DFT results

Crystal, Symmetry, Method, Theoretical VBM–CBM gap [eV], expt.
Sr₂Nb₂O₇, "P4₁2₁2, no. 92", r2SCAN+rVV10, 1.40, "Sr2Nb2O7 (layered perovskite, Cmc21): band gap = 3.9 eV"
Ni₁₈ZnGa₁₁Al₆, "Pm, no. 6", r2SCAN, 0.00, -
GaSi₃O₃N₃, "P6̄m2, no. 187", G0W0 with spin-orbit coupling, 2.90, -
InBr, "Cmcm, no. 63", HSE06, 1.21, "band gap = 2.13 eV (single crystal, 2 K, wavelength-modulated absorption)"
Bi4O7, P-1, HSE06, 2.39, "band gap = 1.82 eV (powder, UV-vis diffuse reflectance)"
BaFe₂(P₂O₇)₂, "P1̄, no. 2", HSE06, 4.16, -
Li₆MgCd₃Sb₂O₁₂, "P2, no. 3", DD-r2SCANH with spin-orbit coupling, 4.77, -
CaYSi₂Te₆, "P2₁, no. 4", r2SCAN+rVV10, 0.00, -
NaYMg₂S₄, "P2/c, no. 13", HSE06, 3.58, -
Cs2K2Mg3F10, Cmce, r2SCAN+rVV10, 7.22, -
Na2B5C2N3, C2221, HSE06, 1.93, -
SnSeS, "Pnma, no. 62", r2SCAN+rVV10, 0.54, "SnSeS (alloy, P-3m1): band gap = 1.59 eV (nanostructure, diffuse reflectance)"